When the (11-20) surface of WN2 (P-6m2) (4.3 Å film) is calculated with LDA, the work function is 4.13 eV.

We ran GGA-PBEsol on a 2D sheet of carbon (Fmmm) (4-layer) and found that its work function is 4.30 eV. In the lab, C (monolayer graphene, P63/mmc) shows a work function of 4.52 eV (monolayer, scanning Kelvin probe force microscopy).

When the (110) surface of B2 FeCo (Pm-3m) (9.9 Å film) is calculated with GGA-PBEsol, the work function is 4.95 eV.

When a (110) slab of Co1 Si1 V1 (F4̄3m) (d_slab = 11.5 Å) is calculated with GGA-PBEsol, the work function is 4.53 eV.

We ran LDA on a (001) slab of cubic Mo₄GaS₈ (d_slab = 9.7 Å) (remark: doubtful) and found that its work function is 5.10 eV.

When a 2D sheet of tungsten ditelluride (Pmn2₁) (2-layer) is calculated with PBE+D3(BJ), the work function is 4.34 eV. Experimentally, WTe2 (Pmn21) has a work function of 4.9 eV ((001) face, laser ARPES).

We ran GGA-PBEsol on the (100) surface of ZrLi (P4/nmm) (9.0 Å film) and found that its work function is 3.08 eV.

When the (110) surface of Ta2GaAl (Pmmm) (4.6 Å film) is calculated with GGA-PBEsol, the work function is 4.92 eV.